Calculations on tetragonal AlMgNi6C2 (No. 123) (at 10 GPa) with DFT (PBE) yield a calculated energy gap of 0.0 eV. With HSE06 hybrid DFT, we obtain for cubic PbTlI3 (No. 221) (at 2 GPa) a calculated energy gap of 1.6 eV. Experiment gives PbTlI3 (Cmcm) an optical gap of 2.17 eV (at an unstated temperature, by optical absorption, on a single crystal). Calculations on orthorhombic NbTiO4 (No. 65) with SevenNet-0 (machine-learned potential) yield a volume per atom of 11 Å^3/atom. Calculations on rhombohedral ZnCdTe2 (No. 160) with PET-OMAD-S (machine-learned potential) (remark: without LO-TO splitting) yield a top zone-centre optical mode of 178 1/cm. Calculations on rhombohedral SnAlW2Ti4 (No. 166) with DFT (PBE) yield a volume per atom of 17 Å^3/atom. With SevenNet-0 (machine-learned potential), we obtain for tetragonal Zn2SrGe2 (No. 139) (+2% biaxial strain in the (001) plane) a strain energy E_s of 2.451 meV per atom and an average in-plane stress (σ_xx + σ_yy)/2 (tensile > 0) of 0.909 GPa. Calculations on orthorhombic V3N5 (No. 63) with SevenNet-l3i5 (machine-learned potential) yield a formation energy per atom of -0.6 eV atom⁻¹. Calculations on rhombohedral Al2O3 (No. 148) (-4.5% biaxial strain in the (0001) plane, other dimensions held) with HSE06 hybrid DFT yield a calculated energy gap of 8.6 eV. Experiment gives unstrained Al2O3 (phase not stated) a band gap of 8.8 eV (direct). With DFT (PBE), we obtain for monoclinic MoTiCN (No. 8) a density of states N(E) averaged over approximately E_F ± 0.4 eV of 0.393 states/eV per atom. Calculations on tetragonal RuZrSr2O6 (No. 87) (+1.5% biaxial strain in the (001) plane) with r2SCAN meta-GGA yield an out-of-plane strain normal to (001) of -0.878 %. Calculations on triclinic Ti3ZrO8 (No. 1) (+1% biaxial strain in the (001) plane) with DFT (PBE) (remark: doubtful) yield a hole conductivity effective mass (directional harmonic mean) of 3.135 m0. With PET-MAD-S 1.6 (machine-learned potential), we obtain for SnSiGe2 (P-4m2) (-1% uniaxial strain along [100]) (remark: without LO-TO splitting) a top zone-centre optical mode of 370 1/cm. With DFT (PBEsol), we obtain for cubic Mg2GeO4 (No. 227) a volume per atom of 10 Å^3/atom. As measured, it has a volume of 10.01 Å³/atom (diffraction). Calculations on Ge7Si (Pmm2) (-1.5% biaxial strain in the (100) plane) with DFT (PBEsol) yield a strain energy E_s of 5.423 meV per atom and an average in-plane stress (σ_xx + σ_yy)/2 (tensile > 0) of -2.577 GPa. Calculations on rock-salt AgF (Fm-3m) with DFT (PBEsol) yield a volume per atom of 15 Å^3/atom. Measurements on AgF (Fm-3m) find a volume of 14.89 Å³/atom (diffraction). With LAK, we obtain for orthorhombic SnZn2O4 (No. 55) (-0.5% biaxial strain in the (001) plane) (remark: doubtful) a hole conductivity effective mass (directional harmonic mean) of 2.377 m0. With DFT (PBEsol), we obtain for antifluorite Rb2S (-3% biaxial strain in the (001) plane) (remark: without LO-TO splitting) a top zone-centre optical mode of 167 1/cm. With MACE-MPA-0 (machine-learned potential), we obtain for rhombohedral GaIn2Sc2N5 (No. 160) (+0.5% biaxial strain in the (0001) plane) a volume per atom of 12 Å^3/atom. Calculations on tetragonal TiAl2SrO6 (No. 123) with MACE-MPA-0 (machine-learned potential) yield a bulk modulus of 184 GPa. Calculations on orthorhombic HfSi3O8 (No. 21) with r2SCAN+D3(BJ)-ATM (remark: doubtful) yield a hole conductivity effective mass (directional harmonic mean) of 2.354 m0. With DFT (PBEsol), we obtain for orthorhombic AlPtCo2 (No. 47) (+1.6% biaxial strain in the (100) plane, other dimensions held) an average nearest-neighbour interatomic distance of 2.545 angstrom, a shortest bond length from Co to its first coordination sphere of 2.497 angstrom and a distance from Co to its farthest first-shell neighbor of 2.716 angstrom. With GFN1-xTB (tight binding), we obtain for trigonal Ga5SbAs6 (No. 156) a lowest zone-center optical phonon frequency (negative if imaginary) of -28.73 1/cm. With GLLB-SC, we obtain for a nanosheet of PtTe2 a calculated lowest direct bandgap of 1.388 eV. With PET-OMat-S (machine-learned potential), we obtain for Fe3Ni2 (P4/mmm) (-0.75% biaxial strain in the (100) plane) a strain energy E_s of 1.577 meV per atom and an average in-plane stress (σ_xx + σ_yy)/2 (tensile > 0) of -2.989 GPa. With HSEsol, we obtain for orthorhombic WSnO5 (No. 26) a calculated energy gap of 3.5 eV. Calculations on trigonal Sn5S3Se7 (No. 156) (+3% biaxial strain in the (0001) plane, other dimensions held) with DFT-LDA yield a strain energy E_s of 19.06 meV per atom and an average in-plane stress (σ_xx + σ_yy)/2 (tensile > 0) of 3.983 GPa. Calculations on Ba2ZrTiO6 (Fm-3m) (+0.5% biaxial strain in the (001) plane) with SCAN yield a volume per atom of 14 Å^3/atom. Calculations on rhombohedral Hf3Sc2C4N (No. 160) with MACE-MPA-0 (machine-learned potential) yield a formation energy per atom of -1.0 eV atom⁻¹. Calculations on cubic Eu3SrO4 (No. 221) (on the lattice of BaEu3O4) with DFT (PBEsol) yield a density of states N(E) averaged over approximately E_F ± 0.2 eV of 0.531 states/eV per atom, a spin polarisation of the electronic states near the Fermi level of 88.87 % and a highest spin moment of any atom of 6.731 μ_B. Calculations on CaPbGe2O6 (P4/mmm) (on the lattice of SrPbGe2O6) with DFT (PBEsol) yield a calculated energy gap of 0.0 eV. With WC, we obtain for orthorhombic Ga2PdLa (No. 65) a calculated energy gap of 0.0 eV. Calculations on L12 Pt3Zn (Pm-3m) with DFT (PBE) (remark: doubtful) yield a Fermi velocity averaged over the Fermi surface of 3.819 10⁵ m/s.